Simulation summary

DFT-PBE run on BiIn₂GaO₆ (R3) finished: elastic stiffness c13 = 79.82 GPa, elastic stiffness c33 = 170.9 GPa, elastic stiffness c44 = 47.34 GPa, polycrystalline Poisson's ratio ν (Hill average) = 0.330, polycrystalline P-wave velocity = 5.089 km s⁻¹, transverse elastic wave velocity in the polycrystal = 2.565 km s⁻¹
DFT-PBE run on platinum monogermanide (F4̄3m) finished: density ρ = 9.982 g/cm^3, avg. NN distance rNN = 2.436 angstrom, unit-cell parameter a = 5.627 angstrom, avg. NN distance at the Pt site (4 neighbors) = 2.436 angstrom
DFT-PBE run on PbMg₂Se₃ (P3̄m1) finished: V/N = 23.8 Å3/atom
HSE06@PBE run on ordered Al₀.₅In₁.₅O₃ (R3), (101̄0)-plane biaxial strain: -2% finished: calculated lowest direct bandgap = 3.266 eV
DFT-PBE run on ZrSn2SiO8 (C2/m) finished: avg. NN distance at the Zr site (6 neighbors) = 2.113 angstrom
PET-MAD-S 1.6 (machine-learned potential) run on Au4C3 (R-3m) finished: V/N = 15.5 Å3/atom
DFT-r2SCAN run on ruthenia (P4₂/mnm), (001)-plane biaxial strain: +2.4% finished: V/N = 10.7 Å3/atom; vs measured: unstrained RuO2 (P42/mnm): volume = 10.46 Å³/atom (diffraction)
r2SCAN+D3(BJ) run on HfZr₂TaSe₈ (C2/m) finished: d_min(Zr–first shell) = 2.669 angstrom, longest Zr bond length in the first coordination shell = 2.675 angstrom
DFT-PBE run on LuAu2In (Fm-3m), -1.5% biaxial strain in the (001) plane finished: V/N = 20.7 Å3/atom; vs measured: unstrained LuAu2In (Fm-3m): volume = 19.84 Å³/atom (diffraction)
Stillinger-Weber (force field) run on CdHgZn₂S₄ (P1), ordered, space group Cm, 54% unlike pairs finished: energy measured from that of the Cm ordering with an unlike-pair fraction of 46% = -9.336 meV per atom
DFT-PBEsol run on LiAgFeNi₃O₈ (R3m) finished: unit-cell parameter a = 5.839 angstrom, length of lattice vector c = 14.07 angstrom, density ρ = 5.692 g/cm^3, avg. NN distance rNN = 1.917 angstrom
DFT-PBE run on IrCuAl₆ (P6̄m2) finished: unit-cell parameter a = 4.340 angstrom, length of lattice vector c = 7.665 angstrom, density ρ = 5.545 g/cm^3, avg. NN distance rNN = 2.507 angstrom, d_min(Ir–first shell) = 2.506 angstrom, longest Ir bond length in the first coordination shell = 2.839 angstrom
HSE06@PBE run on TaNbO₅ (Pmm2) finished: calculated band gap Eg = 3.93 eV
rev-vdW-DF2 run on Ge₂VSbTe₅ (P3m1), (0001)-plane biaxial strain: +1.6% finished: calculated band gap Eg = 0.00 eV
PET-OMat-S+D3(BJ) (machine-learned potential) run on SrV₂P₄O₁₄ (P1̄), +1.5% [010] uniaxial strain finished: V/N = 12.5 Å3/atom
SevenNet-l3i5 (machine-learned potential) run on In7P4As2Sb (Cm) (remark: without LO-TO splitting) finished: maximum zone-center phonon frequency (no LO-TO splitting) = 320 cm-1
DFT-PBE run on Nb4CAs3 (Pmmm) finished: electronic density of states near the Fermi level (within about 0.2 eV) = 0.764 states/eV per atom
DFT-r2SCAN run on Ba₂TiMnO₆ (P4/mmm) (remark: not the ground state) finished: magnetic moment per atom = 0.31 μB per atom
DFT (LDA) run on GeSc₂S₄, isolated sheet (remark: doubtful) finished: work function = 5.93 eV
DFT-PBEsol run on InGa3AlP5 (R3m) finished: hole effective mass mh* harmonically averaged over directions = 0.273 m0, arithmetic mean of the Voigt and Reuss shear moduli = 45.70 GPa, Young's modulus (Voigt–Reuss–Hill average) = 115.3 GPa, elastic stiffness c11 = 148.2 GPa, elastic stiffness c12 = 48.96 GPa
DFT-PBEsol run on TiMo6 (Fmmm), -1.6% biaxial strain in the (010) plane finished: unit-cell parameter a = 3.076 angstrom, lattice parameter b = 4.528 angstrom, length of lattice vector c = 30.34 angstrom, density ρ = 9.803 g/cm^3, avg. NN distance rNN = 2.652 angstrom, d_min(Mo–first shell) = 2.644 angstrom
DFT-PBEsol run on Ti₂AgIn (P4mm), +2% [100] uniaxial strain finished: electronic density of states near the Fermi level (within about 0.2 eV) = 0.873 states/eV per atom, Fermi velocity averaged over the Fermi surface = 2.908 10⁵ m/s
DFT-PBEsol run on MgHgZnS₃ (P3m1), (0001)-plane biaxial strain: -1.6% finished: lowest zone-centre optic mode frequency (negative when imaginary) = 29.16 cm-1
DFT (LDA) run on CuPt-ordered GaAlAs2 (R3m) finished: lowest zone-centre optic mode frequency (negative when imaginary) = 64.56 cm-1
MEAM (force field) run on Fe₂CoNi (P4/mmm), under uniaxial strain of -2.25% in the [100] direction, other dimensions fixed finished: strain energy = 4.341 meV per atom, axial stress under uniaxial loading (tensile positive) = -5.542 GPa
PBE+D3(BJ) run on NbS2 (P-3m1), +2% biaxial strain in the (0001) plane finished: lattice strain Δd/d0 of the (0001) planes = -0.766 %
DFT-PBEsol run on ordered Mg₀.₅Zn₀.₅O (P3m1), (0001)-plane biaxial strain: +3% finished: unit-cell parameter a = 3.327 angstrom, length of lattice vector c = 15.43 angstrom, density ρ = 4.096 g/cm^3, avg. NN distance rNN = 1.987 angstrom, d_min(Zn–first shell) = 1.983 angstrom, longest Zn bond length in the first coordination shell = 2.011 angstrom
DFT-r2SCAN run on AlGa₃N₂P₂ (P3m1) finished: density of states at the Fermi level = 0.079 states/eV per atom
mBJ run on titanium(IV) oxide-II (Pbcn), under biaxial strain of +3% in the (010) plane, other dimensions fixed finished: hole effective mass mh* harmonically averaged over directions = 1.998 m0; vs measured: unstrained TiO2 (anatase, I41/amd): hole mass = 0.8 m_e
PET-MAD-S 1.6 (machine-learned potential) run on ordered PdSe₀.₅Te₀.₅ (P6̄m2), under biaxial strain of +2% in the (0001) plane, other dimensions fixed finished: lowest zone-centre optic mode frequency (negative when imaginary) = 57.44 cm-1
DFT-r2SCAN run on Sr2OI2 (Cmmm) finished: heat of formation = -2.27 eV/atom
DFT (LDA) run on LaAl₆ (Pm3̄m) finished: V/N = 30.0 Å3/atom